First-principles data

crystal & symmetry & system & theory & remark & mean atomic volume [Å^3/atom] & observed \\
\hline
PtAlNi & No. 156 & - & SevenNet-0 (machine-learned potential) & - & 14 & - \\
SnSTe & No. 10 & - & r2SCAN+rVV10 & - & 28 & - \\
Ti2VS4Te2 & P3m1 & - & rev-vdW-DF2 & - & 21 & - \\
Ca$_3$Ta$_2$O$_3$S$_4$ & No. 173 & - & PBEsol & - & 18 & - \\
L12 Ni$_3$Fe & No. 221 & - & EAM (force field) & - & 11 & volume 11.14 Å³/atom (diffraction) \\
NiAu8 & I4/mmm & - & MACE-MPA-0 (machine-learned potential) & - & 17 & - \\
Ta$_{15}$Ru & No. 221 & - & PET-OMAD-S (machine-learned potential) & - & 17 & - \\
SiSb$_4$Te$_7$ & No. 164 & -2.4% biaxial strain in the (0001) plane & r2SCAN+rVV10 & - & 31 & - \\
TiNiAl4 & I212121 & - & SevenNet-0 (machine-learned potential) & - & 15 & - \\
Hf3ZrS8 & R-3m & +2.4% uniaxial strain along [1-100] & rev-vdW-DF2 & - & 23 & - \\
pseudowollastonite-type SrSiO$_3$ & - & -1.2% uniaxial strain along [010] & rigid-ion Morse (force field) & - & 15 & unstrained SrSiO3 (C2/c): volume 14.87 Å³/atom (293 K, diffraction) \\
LaMn2GeSi & I4mm & spins alternating (001) planes & PBEsol & - & 17 & - \\
NbMoW5 & Cm & +3% biaxial strain in the (001) plane & PBEsol & doubtful: it relaxed to a cell whose proportions differ from the given one's by over 8% & 16 & - \\
InRuO$_3$ & No. 62 & - & SevenNet-0 (machine-learned potential) & - & 12 & - \\
Ba2ScSnO6 & Fm-3m & - & r2SCAN & - & 14 & - \\
SrPtMnGe$_2$ & No. 119 & - & PBEsol & - & 19 & - \\
CrVZrN$_3$ & No. 156 & - & LDA & - & 9 & - \\
Mg$_3$PN$_3$ & No. 194 & at 4.5 GPa & r2SCAN-L & - & 12 & - \\
CdZnGeSe$_4$ & No. 82 & -3% biaxial strain in the (001) plane & HSE06 & - & 25 & - \\
Cd$_3$Be$_2$Se$_4$Te & No. 44 & - & r2SCAN & - & 24 & - \\
BaScLiTe3 & P21/m & - & HSE06 & - & 31 & - \\
Pb2Zn2SSe3 & R3m & - & SG4 & - & 28 & - \\
Sc$_3$As$_2$Se & No. 164 & +0.5% uniaxial strain along [11-20] & PET-OMat-S (machine-learned potential) & - & 21 & - \\
NaLuTe$_2$ & No. 194 & - & PBEsol & - & 30 & - \\
AgIn$_3$P$_2$Se$_2$ & No. 115 & - & PBEsol & - & 26 & - \\
TiVO4 & I41md & -1% uniaxial strain along [100] & MACE-MPA-0 (machine-learned potential) & - & 10 & - \\
hexagonal La$_2$O$_3$ & No. 164 & +2% biaxial strain in the (11-20) plane & LDA & - & 16 & unstrained La2O3 (Ia-3): volume 18.62 Å³/atom (diffraction) \\
IrNi7 & Fm-3m & +1.5% uniaxial strain along [001] & PBEsol & - & 11 & - \\
ZnBH$_5$ & No. 15 & - & SevenNet-l3i5 (machine-learned potential) & doubtful: it relaxed to a cell whose proportions differ from the given one's by over 8% & 8 & - \\
SiSe$_2$ & No. 72 & at 6 GPa & r2SCAN+D3(BJ) & - & 22 & SiSe2 (Ibam) at ambient pressure: volume 28.28 Å³/atom (diffraction) \\
Sr$_2$InBi$_5$ & No. 139 & - & HSE06 & - & 31 & - \\
RhSn$_2$ & No. 140 & +2% biaxial strain in the (001) plane & LAK & - & 21 & unstrained RhSn2 (I4/mcm): volume 19.37 Å³/atom (diffraction) \\